Compound & Symmetry & Case & experiment & Theory & Remark & Volume [Å³/atom] \\
\hline
HfNbMoS$_{6}$ & R3 & - & - & r2SCAN+rVV10 & not the ground state & 20.5 \\
carbon ditelluride & Cmce & - & - & rVV10 & - & 32.9 \\
HfVS$_{3}$Te & P3m1 & - & - & rev-vdW-DF2 & - & 21.9 \\
chalcopyrite magnesium silicon phosphide & I-42d & -4.5% uniaxial strain parallel to [110] & unstrained MgSiP2 (I-42d): volume 20.65 Å³/atom (diffraction) & PBEsol & - & 20.5 \\
WMo$_{4}$Al$_{3}$ & I4/mcm & - & - & PET-MAD-S 1.6 (machine-learned potential) & - & 15.3 \\
Cu2ZnGeS2Te2 & C2 & +2.4% biaxial strain in the (001) plane & - & PBEsol+D3(BJ) & - & 22.0 \\
Mn$_{3}$Co$_{2}$IrSi$_{6}$ & C2/m & - & - & r²SCAN & - & 10.9 \\
Ta$_{5}$Ru & Cmmm & - & - & PBEsol & - & 16.8 \\